Calculated properties

r²SCAN+rVV10 predicts that the potassium gadolinium sulfide KGdS2 [R-3m] has a largest atomic magnetic moment of 6.97 μ_B, a spontaneous magnetization of 0.00 T and a magnetic energy difference ΔE = E_other − E_FM (lowest-energy other order) of -2 meV per magnetic atom.

r2SCAN meta-GGA gives Ti3O5 [C2/m] (remark: the magnetic order is undecided) a largest atomic magnetic moment of 0.42 μ_B, a spontaneous magnetization of 0.00 T, an abs(P(E_F)) of 0.00 % and a magnetic energy difference ΔE = E_other − E_FM (lowest-energy other order) of -6 meV per magnetic atom.

r²SCAN+U gives Mg2FeTa2O8 [C2/c] (remark: the magnetic order is undecided) a largest atomic magnetic moment of 3.44 μ_B, a spontaneous magnetization of 0.32 T and a magnetic energy difference ΔE = E_other − E_FM (lowest-energy other order) of -1 meV per magnetic atom.

r2SCAN meta-GGA gives the titanium ruthenium oxide TiRu3O8 [Immm] (remark: the magnetic order is undecided) a largest atomic magnetic moment of 1.03 μ_B, a spontaneous magnetization of 0.00 T and an abs(P(E_F)) of 0.00 %.

r2SCAN meta-GGA predicts that the gadolinium copper silicide GdCuSi2 [Cmcm] has a largest atomic magnetic moment of 7.08 μ_B, a spontaneous magnetization of 0.00 T, an abs(P(E_F)) of 0.00 % and a magnetic energy difference ΔE = E_other − E_FM (lowest-energy other order) of -20 meV per magnetic atom.

r2SCAN meta-GGA predicts that the iron osmium silicide FeOsSi2 [P2_1] has a largest atomic magnetic moment of 2.00 μ_B, a spontaneous magnetization of 0.47 T, an abs(P(E_F)) of 83 % and a magnetic energy difference ΔE = E_other − E_FM (lowest-energy other order) of 17 meV per magnetic atom.

r2SCAN meta-GGA predicts that Ti2Zn2Al intermetallic [Cmmm] (remark: the magnetic order is undecided) has a largest atomic magnetic moment of 0.68 μ_B, a spontaneous magnetization of 0.26 T, an abs(P(E_F)) of 2 % and a magnetic energy difference ΔE = E_other − E_FM (lowest-energy other order) of 0.0 meV per magnetic atom.

r²SCAN+rVV10 predicts that Ni3GeS [Pnma] (remark: the magnetic order is undecided) has a largest atomic magnetic moment of 0.14 μ_B, a spontaneous magnetization of 0.06 T, an abs(P(E_F)) of 32 % and a magnetic energy difference ΔE = E_other − E_FM (lowest-energy other order) of 0.0 meV per magnetic atom.

r²SCAN+rVV10 predicts that Cs2Pd2Sn intermetallic [R-3m] (remark: the magnetic order is undecided) has a largest atomic magnetic moment of 0.02 μ_B, a spontaneous magnetization of 0.02 T and an abs(P(E_F)) of 5 %.

r2SCAN meta-GGA predicts that the manganese boride MnB [Cmcm] has a largest atomic magnetic moment of 2.16 μ_B, a spontaneous magnetization of 1.46 T, an abs(P(E_F)) of 8 % and a magnetic energy difference ΔE = E_other − E_FM (lowest-energy other order) of 5 meV per magnetic atom. Experiment gives MnB (Cmcm) a saturation moment per atom of 0.77 μB (10 K, vibrating-sample magnetometry).

r2SCAN meta-GGA predicts that TmNi4Cd intermetallic [F-43m] (remark: 4f moments left out) has a largest atomic magnetic moment of 0.22 μ_B, a spontaneous magnetization of 0.10 T, an abs(P(E_F)) of 26 % and a magnetic energy difference ΔE = E_other − E_FM (lowest-energy other order) of 6 meV per magnetic atom.

r²SCAN+U predicts that scheelite-type NaCeMo2O8 [I-4] (remark: the magnetic order is undecided) has a largest atomic magnetic moment of 0.94 μ_B, a spontaneous magnetization of 0.07 T and a magnetic energy difference ΔE = E_other − E_FM (lowest-energy other order) of 0.0 meV per magnetic atom.

r²SCAN+rVV10 gives FeCo4Al intermetallic [P3m1] a largest atomic magnetic moment of 2.98 μ_B, a spontaneous magnetization of 1.67 T, an abs(P(E_F)) of 56 % and a magnetic energy difference ΔE = E_other − E_FM (lowest-energy other order) of 98 meV per magnetic atom.

r2SCAN meta-GGA predicts that TiMnFe4 intermetallic [P3m1] has a largest atomic magnetic moment of 3.35 μ_B, a spontaneous magnetization of 1.80 T, an abs(P(E_F)) of 54 % and a magnetic energy difference ΔE = E_other − E_FM (lowest-energy other order) of 74 meV per magnetic atom.

r²SCAN+U predicts that the manganese vanadium oxide Mn2V3O8 [P31c] (remark: the magnetic order is undecided) has a largest atomic magnetic moment of 4.10 μ_B, a spontaneous magnetization of 1.05 T and a magnetic energy difference ΔE = E_other − E_FM (lowest-energy other order) of 0.0 meV per magnetic atom.

r²SCAN+U gives TbCrO4 [I41/a] (remark: 4f moments left out; the magnetic order is undecided) a largest atomic magnetic moment of 0.80 μ_B, a spontaneous magnetization of 0.00 T and a magnetic energy difference ΔE = E_other − E_FM (lowest-energy other order) of 0.0 meV per magnetic atom. As measured, it has an ordered moment of 8.97 μB (for Tb, 2 K, neutron powder diffraction).

r2SCAN meta-GGA predicts that MnFe2Sn3 intermetallic [Cmmm] has a largest atomic magnetic moment of 3.24 μ_B, a spontaneous magnetization of 0.78 T, an abs(P(E_F)) of 14 % and a magnetic energy difference ΔE = E_other − E_FM (lowest-energy other order) of 9 meV per magnetic atom.

r2SCAN meta-GGA gives the iron rhodium germanide Fe2Rh5Ge [Pbam] a largest atomic magnetic moment of 3.44 μ_B, a spontaneous magnetization of 1.07 T, an abs(P(E_F)) of 5 % and a magnetic energy difference ΔE = E_other − E_FM (lowest-energy other order) of 71 meV per magnetic atom.

r²SCAN+U predicts that the cesium vanadium oxide Cs2V5O13 [I4mm] has a largest atomic magnetic moment of 0.61 μ_B, a spontaneous magnetization of 0.00 T and a magnetic energy difference ΔE = E_other − E_FM (lowest-energy other order) of -5 meV per magnetic atom.

r2SCAN meta-GGA gives Sc3ReO [Cmcm] (remark: the magnetic order is undecided) a largest atomic magnetic moment of 0.04 μ_B, a spontaneous magnetization of 0.03 T and an abs(P(E_F)) of 24 %.

r2SCAN meta-GGA gives the scandium iron germanide ScFeGe [P-62m] a largest atomic magnetic moment of 2.79 μ_B, a spontaneous magnetization of 0.00 T, an abs(P(E_F)) of 0.00 % and a magnetic energy difference ΔE = E_other − E_FM (lowest-energy other order) of -9 meV per magnetic atom. In experiments on it, the ordered moment is 0.53 μB (for Fe, at 4 K, by neutron diffraction, on a single crystal).

r²SCANh predicts that the lithium niobium oxide LiNb2O5 [P-1] (remark: the magnetic order is undecided) has a largest atomic magnetic moment of 0.43 μ_B, a spontaneous magnetization of 0.13 T and a magnetic energy difference ΔE = E_other − E_FM (lowest-energy other order) of 1 meV per magnetic atom.

r2SCAN meta-GGA predicts that the dysprosium zinc sulfide Dy4ZnS2 [Cmcm] (remark: 4f moments left out; the magnetic order is undecided) has a largest atomic magnetic moment of 0.04 μ_B, a spontaneous magnetization of 0.03 T and an abs(P(E_F)) of 3 %.

r2SCAN meta-GGA predicts that Ba2MnZn2Sb2O2 [I4/mmm] (remark: the magnetic order is undecided) has a largest atomic magnetic moment of 4.10 μ_B, a spontaneous magnetization of 0.29 T, an abs(P(E_F)) of 57 % and a magnetic energy difference ΔE = E_other − E_FM (lowest-energy other order) of -3 meV per magnetic atom.

r2SCAN meta-GGA predicts that Sr2NdMn2O7 [I4/mmm] (remark: 4f moments left out; the magnetic order is undecided) has a largest atomic magnetic moment of 2.93 μ_B, a spontaneous magnetization of 0.55 T, an abs(P(E_F)) of 100 % and a magnetic energy difference ΔE = E_other − E_FM (lowest-energy other order) of 4 meV per magnetic atom.

r2SCAN meta-GGA predicts that V2GaN MAX phase has a largest atomic magnetic moment of 0.83 μ_B, a spontaneous magnetization of 0.00 T, an abs(P(E_F)) of 0.00 % and a magnetic energy difference ΔE = E_other − E_FM (lowest-energy other order) of -12 meV per magnetic atom.

r2SCAN meta-GGA gives UAl [Cmcm] a largest atomic magnetic moment of 1.70 μ_B, a spontaneous magnetization of 0.00 T, an abs(P(E_F)) of 0.00 % and a magnetic energy difference ΔE = E_other − E_FM (lowest-energy other order) of -5 meV per magnetic atom.

r2SCAN meta-GGA predicts that Hf3Ag4 intermetallic [I4/mmm] (remark: the magnetic order is undecided) has a largest atomic magnetic moment of 0.20 μ_B, a spontaneous magnetization of 0.00 T, an abs(P(E_F)) of 0.00 % and a magnetic energy difference ΔE = E_other − E_FM (lowest-energy other order) of -1 meV per magnetic atom.

r2SCAN meta-GGA gives the gadolinium palladium arsenide Gd2PdAs2 [P6_3/mmc] (remark: the magnetic order is undecided) a largest atomic magnetic moment of 7.04 μ_B, a spontaneous magnetization of 0.00 T, an abs(P(E_F)) of 0.00 % and a magnetic energy difference ΔE = E_other − E_FM (lowest-energy other order) of -1 meV per magnetic atom.

r2SCAN meta-GGA gives GeVO2 [R-3m] a largest atomic magnetic moment of 1.39 μ_B, a spontaneous magnetization of 0.00 T and an abs(P(E_F)) of 0.00 %.

r2SCAN meta-GGA gives the scandium tin oxide Sc6Sn2O [P-3m1] (remark: the magnetic order is undecided) a largest atomic magnetic moment of 0.36 μ_B, a spontaneous magnetization of 0.32 T, an abs(P(E_F)) of 0.00 % and a magnetic energy difference ΔE = E_other − E_FM (lowest-energy other order) of 4 meV per magnetic atom.

r²SCAN+U gives MnTeO4 [P2/c] a largest atomic magnetic moment of 4.17 μ_B, a spontaneous magnetization of 0.00 T and a magnetic energy difference ΔE = E_other − E_FM (lowest-energy other order) of -25.9 meV per magnetic atom.